Crystal  Space group  Case  Theory  Remark  Result  experiment
ScSbSe₃  P2₁/m  -  vdW-DF-cx  -  calculated direct gap Eg,dir 0.857 eV  -
cubic dimagnesium germanide(1 1 1) surface  -  7.4 Å thick layer  PBEsol+D3(BJ)  -  calculated direct gap Eg,dir 0.802 eV  bulk Mg2Ge (Fm-3m): smallest direct gap 1.64 eV
AgLaBaS₃(0 1 0) surface  P2₁/m  4.2 Å thick layer  r²SCAN  -  calculated direct gap Eg,dir 2.677 eV  -
TiNa₂O₃  -  (001) slab, around 8 Å in thickness  GGA-PBEsol  -  calculated direct gap Eg,dir 3.523 eV  -
RbCsO(112̄0) surface  R3m  6.2 Å thick layer  r²SCAN  -  calculated direct gap Eg,dir 1.000 eV  -
K2CaBr4  C2/m  (100) surface, 6.1 Å film  GAM  -  calculated direct gap Eg,dir 4.038 eV  -
ordered Mg₀.₅Zn₀.₅S  Pnma  -  DFT-LDA  -  calculated direct gap Eg,dir 2.222 eV  -
mercury dibromide  P3̄m1  2D sheet, 3L  HSE06+D3  -  calculated direct gap Eg,dir 2.850 eV  bulk HgBr2 (Cmc21): band gap 3.5 eV
ordered In₀.₈Al₀.₂N  I4̄m2  -  HSE  -  calculated direct gap Eg,dir 1.065 eV  -
SnSr₅Se₆(0 1 0) surface  C2/m  6.5 Å thick layer  r²SCAN  -  calculated direct gap Eg,dir 1.585 eV  -
SrCsSbBr₆(112̄0) surface  P312  11.4 Å thick layer  HSE  doubtful: the cells may differ in a second way, such as a distortion that only some of them made, so their differences needn't come from the stated change  calculated direct gap Eg,dir 3.604 eV  -
Na5InO4  Pmmn  (010) surface, 3.8 Å film  HISS  -  calculated direct gap Eg,dir 2.623 eV  -
Al₂Ge₂O₇(0 0 1) surface  C2/c  4.6 Å thick layer  HSE06@PBE  -  calculated direct gap Eg,dir 5.155 eV  -
Ca₅SrS₆(0 1 0) surface  C2/m  6.0 Å thick layer  GGA-PBEsol  -  calculated direct gap Eg,dir 1.331 eV  -
ZrLu₂O₅  -  (001) slab, approximately 11 Å thick, indexed in the ordered unit cell, with Y on the outermost Lu sites  HSE12s+SOC  -  calculated direct gap Eg,dir 4.727 eV  -
ordered AgTe₁.₅S₀.₅(0 1 0) surface  Cc  18.1 Å thick layer  BEEF-vdW  doubtful: the gap is so narrow that the bands may be crossed or inverted  calculated direct gap Eg,dir 0.335 eV  -
PtSnMoS6  P312  sheet, 2 layers  HSE12s  -  calculated direct gap Eg,dir 0.402 eV  -
AlRbPH(112̄0) surface  P6₃mc  9.9 Å thick layer  HSE03  -  calculated direct gap Eg,dir 2.191 eV  -
ordered PbS₀.₂Se₀.₄Te₀.₄(0 0 1) surface  Immm  11.0 Å thick layer  HSE  -  calculated direct gap Eg,dir 0.564 eV  -
CdRb₂F₂Cl₂  I4/mmm  -  HSE  -  calculated direct gap Eg,dir 5.554 eV; hole effective mass (harmonic mean over directions) 3.759 m₀  -
IrFr₃F₆(1 1 0) surface  Fm3̄m  10.2 Å thick layer  HSE  -  calculated direct gap Eg,dir 2.835 eV  -
dilithium peroxide(0 1 0) surface  Pnma  9.8 Å thick layer  HSE12s  -  calculated direct gap Eg,dir 4.686 eV  bulk LiO (P63/mmc): optical gap 3.0 eV (powder, 295 K, UV/Vis diffuse reflectance)
Tl₂SeI₄  I4/mmm  -  GGA-PBEsol  -  calculated direct gap Eg,dir 1.254 eV  -
ZnYAsO  R3̄m  -  HSE  -  calculated direct gap Eg,dir 1.517 eV; hole effective mass (harmonic mean over directions) 0.309 m₀  ZnYAsO (P4/nmm): band gap 1.9 eV (optical)
ordered Sn₀.₅Ge₀.₅S₀.₅Te₀.₅  Pm  2D sheet, 1L  DFT-LDA  -  calculated direct gap Eg,dir 0.514 eV  -
Nb₃TeCl₇  P3̄m1  2D sheet, 1L  HSE06+D3(BJ)  -  calculated direct gap Eg,dir 1.671 eV; hole effective mass (harmonic mean over directions) 4.457 m₀  -
ordered Ga₀.₂₅Al₀.₇₅P₀.₂₅Sb₀.₇₅  R3m  -  HSE  doubtful  calculated direct gap Eg,dir 0.203 eV  -
InCsBr₂(0 0 1) surface  C2/c  6.7 Å thick layer  r²SCAN  -  calculated direct gap Eg,dir 2.701 eV  -
InGa5Te3Se3  Cm  sheet, 1 layer  MS-PBEl  -  calculated direct gap Eg,dir 1.789 eV  -
Nb₂Mg₂O₇  C2/m  -  DFT-LDA  -  calculated direct gap Eg,dir 3.413 eV  -
ordered Sc₀.₅Ga₀.₅N(0 1 0) surface  C2/m  4.6 Å thick layer  HSE12s  doubtful: the cell's symmetry or starting geometry may have kept it from a lower structure  calculated direct gap Eg,dir 0.616 eV  -
NbSe2Br2  C2/m  -  rVV10  -  calculated direct gap Eg,dir 0.682 eV  -